First-principles data

1. Sc6S5 (C2/m): r2SCAN a-axis length 6.310 Å, lattice constant b 10.92 Å, unit cell dimension c 6.320 Å, density 3.479 g/cm³, average nearest-neighbour interatomic distance 2.541 Å, β (conventional cell) 109.5 deg
2. MgPt₇Sb₂P₂ (C2/m), Sn substitutional on Sb, on 1 of 8 sublattice sites: r2SCAN a-axis length 5.483 Å, lattice constant b 5.481 Å, unit cell dimension c 14.82 Å, ⟨d⟩ from the doped site to its 5 NNs 2.764 Å, relative change in mean atomic volume 0.010 %
3. Fe₄IrAl₅ (P4/mmm): PBEsol a-axis length 2.882 Å, unit cell dimension c 14.31 Å, density 7.689 g/cm³, average nearest-neighbour interatomic distance 2.478 Å, minimum distance between any two atoms 2.462 Å
4. La₃NTe₃ (C2/m), P substitutional on Te (next to 5 La and 1 Te), doped with 8.33% phosphorus: HSE06 a-axis length 8.646 Å, lattice constant b 13.11 Å, unit cell dimension c 7.881 Å, ⟨d⟩ from the doped site to its 6 NNs 3.105 Å, relative change in mean atomic volume -1.836 %
5. Mo2V2S7Se (P3m1), Cr substituting for Mo (site 1 of 2), 1 in 6: rVV10 a-axis length 3.221 Å, unit cell dimension c 24.61 Å, ⟨d⟩ from the doped site to its 6 NNs 2.356 Å, relative change in mean atomic volume -0.810 %
6. TiMo₂Si₂C₅ (P3m1), In substitutional on Si (site 1 of 2), on 1 of 8 sublattice sites: r2SCAN a-axis length 3.205 Å, unit cell dimension c 13.67 Å, ⟨d⟩ from the doped site to its 4 NNs 2.183 Å, relative change in mean atomic volume 2.348 %
7. SrTl₂S₂ (R3̄m): r2SCAN+rVV10 a-axis length 4.222 Å, unit cell dimension c 28.20 Å, density 6.416 g/cm³, average nearest-neighbour interatomic distance 2.953 Å, average distance from Sr to its 6 nearest neighbors 2.982 Å
8. forsterite (Mg2SiO4) (Pnma): r2SCAN a-axis length 10.16 Å, lattice constant b 5.962 Å, unit cell dimension c 4.748 Å, density 3.249 g/cm³, average nearest-neighbour interatomic distance 1.754 Å, average distance from Si to its 4 nearest neighbors 1.639 Å; vs lab value: a = 10.201, b = 5.984, c = 4.755 Å (diffraction, on the paper's own axes), density = 3.2 g/cm³ (forsterite)
9. HfWSi (Pnma): r2SCAN a-axis length 6.898 Å, lattice constant b 3.505 Å, unit cell dimension c 8.150 Å
10. MnP-type tungsten phosphide, Zr substitutional on W, on 1 of 16 sublattice sites: r2SCAN a-axis length 5.768 Å, lattice constant b 3.293 Å, unit cell dimension c 6.232 Å, ⟨d⟩ from the doped site to its 6 NNs 2.588 Å, relative change in mean atomic volume 1.779 %
11. LaCu₆Si₂ (P4/mmm): r2SCAN a-axis length 4.148 Å, unit cell dimension c 7.642 Å
12. BaIrRhP2 (I-4m2): r2SCAN a-axis length 3.940 Å, unit cell dimension c 12.81 Å